DFT results

According to DFT-LDA, the (100) surface of Co2HfSi2 [I4/mmm] (7.4 Å film) (remark: doubtful: it includes the strain energy of another functional's geometry) has a surface energy of 3.01 J/m2.
At the optB88-vdW level, Ga2Al2P3N [Fmm2] (remark: doubtful: it includes the strain energy of another functional's geometry) shows an energy of mixing from GaAlP2 and GaAlN2 in the P-4m2 structure of 104.6 meV/atom.
According to DFT (PBEsol), trigonal AlIn<sub>5</sub>N<sub>6</sub> [P31m] has a volume of 14.5 Å³/atom.
At the DFT (r2SCAN) level, a monoclinic CHf<sub>2</sub>N<sub>3</sub>V<sub>2</sub>(0 1 0) slab [C2/m] (slab thickness = 4.6 Å) (remark: doubtful: it includes the strain energy of another functional's geometry) shows a surface energy of 2.86 J/m2.
At the DFT-LDA level, rhombohedral STeW [R3m] shows a theoretical band gap of 0.44 eV.
According to r2SCAN+D3(BJ), a two-dimensional crystal of δ-GaSe [P6<sub>3</sub>mc] (N = 4 layers) has an electron affinity of 3.76 eV. When GaSe (phase not stated) is measured, the electron affinity is 3.35 eV.
At the r2SCAN+rVV10 level, perovskite O<sub>3</sub>TiY [Pnma] (remark: doubtful: so small a gap may close between the k-points) shows a theoretical band gap of 0.05 eV. In the lab, it shows a band gap of 1.0 eV (Mott gap, approximate).
At the PET-OMAD-S+D3(BJ) (machine-learned potential) level, hexagonal ordered In<sub>0.5</sub>Ga<sub>0.5</sub>Se [P6<sub>3</sub>mc] shows a bulk modulus of 35 GPa.
According to DFT-LDA, C substituting for B in Li3Zr2Ir3B [R3m] (1 in 4) has a density of states within about 0.4 eV of the Fermi level of 0.476 states/eV per atom.
At the PET-OMAD-S (machine-learned potential) level, tetragonal AlO<sub>4</sub>Ta [I4<sub>1</sub>md] shows a volume of 10.3 Å³/atom. Experimentally, AlO4Ta (C2/m) has a volume of 11.73 Å³/atom (diffraction).
At the DFT (PBEsol) level, a monoclinic ordered Si<sub>0.5</sub>Sn<sub>0.5</sub>(0 1 0) slab [Cm] (hydrogen-terminated film, 4.2 Å thick) shows an ionization energy of 4.92 eV.
At the DFT (PBE) level, a Ni<sub>Zr</sub>[0] center in C15b Ni<sub>5</sub>Zr (24 atoms per supercell) shows a mean outward shift of the defect site's first shell of neighbours of -0.040 Å and a largest shift of a host atom of 0.065 Å.
According to HSE06@PBE, InGa5P3As3 [Pm] has a theoretical band gap of 1.63 eV.
At the DFT (PBEsol) level, a thin (0001)-oriented layer of IrMn<sub>3</sub> (≈8 Å thick, Mn → Mg substitution at the outermost Mn sites) shows a mean distance to the nearest neighbour of 2.443 Å, a height between the outermost atoms of 6.952 Å and a distance from a replaced site to the nearest atom of the rest of the film of 2.639 Å.
At the DFT (PBE) level, an Al<sub>Ir</sub>[0] center in orthorhombic Al<sub>4</sub>CuIrRu<sub>2</sub> [Pmmm] (32 atoms per supercell) shows a mean outward shift of the defect site's first shell of neighbours of 0.088 Å and a largest shift of a host atom of 0.091 Å.
At the DFT (PBE) level, a thin (110)-oriented layer of AlPt (≈13 Å thick, Al → Ge substitution at the outermost Al sites) shows a density of states within about 0.2 eV of the Fermi level of 0.397 states/eV per atom.